crystal  space group  system  theory  remark  result  expt.
Ni-Cu compound NiCu  P6̄m2  Co at the Cu position (Co_Cu), 8.33% Co  DFT (PBEsol)  -  lattice constant a 2.471 Å; cell length c 4.079 Å; mean distance between the dopant and its 12 nearest neighbours 2.468 Å; per-atom volume change ΔV/V0 -0.148 %  -
Ge₂Sc₂SeTe₄  Cm  (0 1 0) slab, 5.8 Å film  DFT (r2SCAN)  -  electron affinity χ 3.65 eV  -
MgSb2O6  P42/mnm  -  DFT (r2SCAN)  -  bulk elastic modulus 187 GPa  -
vanadium molybdenum oxide (VMoO₅)  P4/n  -  hybrid DFT (HSE06)  -  total magnetic moment per atom 0.14 μB/atom  -
MnP-type NiSi  Pnma  Ge at the Si position (Ge_Si), 1 in 16  RPBE  doubtful: it includes the strain energy of another functional's geometry  ΔE_sub 0.59 eV  -
ZrVS2Se2  Pm  sheet, 2 layers  vdW-DF-C09  -  WF 5.64 eV  -
2H-PbI₂  P3̄m1  nanosheet, 4 layers  HSE06@PBE  -  electron affinity χ 3.65 eV  -
SnSb₂Te₄  R3̄m  neutral vacancy on the Te sublattice (V_Te) (3-fold site), 28-atom cell, from the pure elements  PET-OMat-S (machine-learned potential)  doubtful: it includes the strain energy of another functional's geometry  E_form 1.26 eV  -
magnesium zinc chloride (Mg₂ZnCl₆)  -  Br at the Cl position (Br_Cl) (next to 1 Mg and 2 Zn) in a sheet, 1 in 18  HSE06@PBE  -  E_vac − E_VBM 8.76 eV  -
rhombohedral Cr₂Se₃  R3̄  -  hybrid DFT (HSE06)  -  largest atomic spin magnetic moment 3.298 μB  ordered moment 2.6 μB (for Cr, 6.5 K, quoted from the magnetic structure study of Adachi et al.)
LiSbSe2  Cm  (010) surface, 5.6 Å film  PET-MAD-S 1.6 (machine-learned potential)  -  surface energy σ 0.13 J/m²  -
calcium gallium oxide (CaGa₄O₇)  C2/c  neutral vacancy on the Ga sublattice (V_Ga) (site 1 of 2), 24-atom cell  DFT (PBEsol)  -  net magnetic moment of the simulation cell (spin only) 3 μB; largest atomic spin magnetic moment 0.780 μB  -
BiVP2Br2  Pm  neutral P vacancy (next to 2 V), 24-atom cell  PBE+D3(BJ)  -  near-Fermi-level density of states (DOS, window half-width ≈ 0.4 eV) 0.471 states/eV per atom; spin polarization P close to the Fermi level 59.09 %; net magnetic moment of the simulation cell (spin only) 3.044 μB; largest atomic spin magnetic moment 0.808 μB  -
PbSi₅C₆  P31m  -  SevenNet-l3i5+D3(BJ) (machine-learned potential)  -  atomic volume 11.2 Å³/atom  -
B20 OsSi  -  (0 0 1) slab, 7.2 Å film  PW91  -  WF 4.90 eV  -
W₃Ge₂Si₄  Fmm2  (1 0 0) slab, 6.9 Å film  DFT (PBEsol)  -  WF 4.43 eV  -
chalcopyrite AgGaS₂  I4̄2d  (1 1 0) slab, 6.0 Å film  DFT (PBEsol)  -  surface energy σ 0.44 J/m²  -
tetragonal HfO₂  -  (1 0 1) slab, 11.7 Å film  DFT (PBE)  doubtful: it includes the strain energy of another functional's geometry  surface energy σ 0.98 J/m²  -
Th-Pd-Al compound ThPd₄Al₈  C2/m  neutral Th-on-Pd antisite defect (Th_Pd), 26-atom cell, from the pure elements  PET-MAD-S 1.6 (machine-learned potential)  -  E_form 4.24 eV  -
CuAl2-type AgIn₂  -  (1 0 1) slab, 11.1 Å film  DFT (LDA)  doubtful: it includes the strain energy of another functional's geometry  surface energy σ 0.70 J/m²  -
NaLiTa2O6  R3  neutral Na vacancy, 40-atom cell  DFT (PBEsol)  -  net magnetic moment of the simulation cell (spin only) 0.999 μB; largest atomic spin magnetic moment 0.056 μB  -
ScBiSb₂Se₃Te₃  Pm  nanosheet, 2 layers  vdW-DF-C09  doubtful  electron affinity χ 5.34 eV  -
platinum palladium telluride (PtPdTe₄)  P2₁/c  (0 1 0) slab, 9.9 Å film  DFT (PBEsol)  -  WF 4.50 eV  -
H₄MgCdO₄  C2/m  -  SevenNet-l3i5+D3(BJ) (machine-learned potential)  -  atomic volume 9.0 Å³/atom  -
MgZnO2  R-3m  F substituting for O, 1 in 14  DFT (PBEsol)  -  ΔE_sub 1.13 eV  -
BiSb₃Te₆  -  nanosheet  SCAN  -  E_vac − E_VBM 5.13 eV  -
lead cadmium telluride (PbCdTe₂)  R3̄m  -  PET-OMat-S (machine-learned potential)  -  arithmetic mean of the Voigt and Reuss shear moduli 14.93 GPa; VRH Young's modulus 39.90 GPa; elastic tensor component C11 58.89 GPa; elastic tensor component C12 30.92 GPa; elastic tensor component C13 31.53 GPa; elastic tensor component C33 60.10 GPa  -
hafnium titanium cobalt antimonide (HfTiCo₂Sb₂)  R3m  -  DFT (PBEsol)  -  enthalpy of formation -0.73 eV atom⁻¹  -
barium indium silicide (BaIn₄Si₃)  P4/mmm  neutral vacancy on the Si sublattice (V_Si) (5-fold site), 32-atom cell  DFT (LDA)  -  near-Fermi-level density of states (DOS, window half-width ≈ 0.4 eV) 0.476 states/eV per atom  -
Fe2PtNi3  P4/mmm  (110) surface, 5.4 Å film  DFT (PBEsol)  -  surface energy σ 2.47 J/m²  -
ilmenite-type MgGeO₃  R3̄  -  MACE-MPA-0 (machine-learned potential)  -  atomic volume 10.1 Å³/atom  volume 9.67 Å³/atom (diffraction)
Al8PAs7  Cm  -  DFT (r2SCAN)  -  enthalpy of formation -0.65 eV atom⁻¹  -